First-principles data

orthorhombic CaMnSiO$_4$ [#62] by r²SCAN+U -> atomic volume 12.8 Å³/atom
trigonal MnInGaF$_6$ [#149] by r²SCAN+U -> atomic volume 16.5 Å³/atom
triclinic As$_2$Te$_3$O$_{11}$ [#2] by r²SCAN+rVV10 -> atomic volume 14.5 Å³/atom
Ca4HoO(BO3)3 [Cm] by DFT (r2SCAN) -> atomic volume 12.3 Å³/atom
BaCa(CO3)2 [P21/m] by DFT (r2SCAN) -> atomic volume 13.3 Å³/atom [experiment: volume = 13.32 Å³/atom (diffraction)]
triclinic SrCr$_2$(P$_2$O$_7$)$_2$ [#2] by r²SCAN+U -> atomic volume 11.9 Å³/atom
monoclinic lanthanum disilicate [#14] by DFT (r2SCAN) -> atomic volume 14.5 Å³/atom [experiment: La2Si2O7 (P-1): volume = 13.17 Å³/atom (diffraction)]
orthorhombic KCuHfS$_3$ [#63] by DFT (r2SCAN) -> atomic volume 21.3 Å³/atom
V4Fe2Si5 [Ibam] by DFT (r2SCAN) -> atomic volume 12.3 Å³/atom
Cu(BF4)F [C2/c] by DFT (r2SCAN) -> atomic volume 12.2 Å³/atom
Ag3CrO4F [P-43m] by DFT (r2SCAN) -> atomic volume 14.2 Å³/atom
CdSO4·H2O [P21/c] by DFT (r2SCAN) -> atomic volume 10.9 Å³/atom
tetragonal lithium ytterbium fluoride [#88] by DFT (r2SCAN) -> atomic volume 11.5 Å³/atom [experiment: volume = 11.63 Å³/atom (diffraction)]
rhombohedral Sr$_2$LaIrO$_6$ [#148] by DFT (r2SCAN) -> atomic volume 14.8 Å³/atom
orthorhombic Li$_2$SnTeO$_6$ [#34] by DFT (r2SCAN) -> atomic volume 10.9 Å³/atom [experiment: volume = 10.89 Å³/atom (diffraction)]
orthorhombic Li$_2$MgBr$_4$ [#65] by DFT (r2SCAN) -> atomic volume 23.7 Å³/atom
cubic NiInCr$_4$S$_8$ [#216] by DFT (r2SCAN) -> atomic volume 18.1 Å³/atom
orthorhombic EuMgH$_4$ [#36] by DFT (r2SCAN) -> atomic volume 11.7 Å³/atom
CaV5O7 [P21/c] by r²SCAN+U -> atomic volume 10.4 Å³/atom
BaPb2IF5 [P4/nmm] by DFT (r2SCAN) -> atomic volume 20.3 Å³/atom
orthorhombic hafnium titanate [#18] by DFT (r2SCAN) -> atomic volume 11.2 Å³/atom
perovskite rubidium copper trifluoride [#140] by DFT (r2SCAN) -> atomic volume 14.2 Å³/atom
triclinic Rb$_4$CuSi$_2$O$_7$ [#2] by DFT (r2SCAN) -> atomic volume 18.5 Å³/atom
rhombohedral Zr$_2$CN [#166] by DFT (r2SCAN) -> atomic volume 12.6 Å³/atom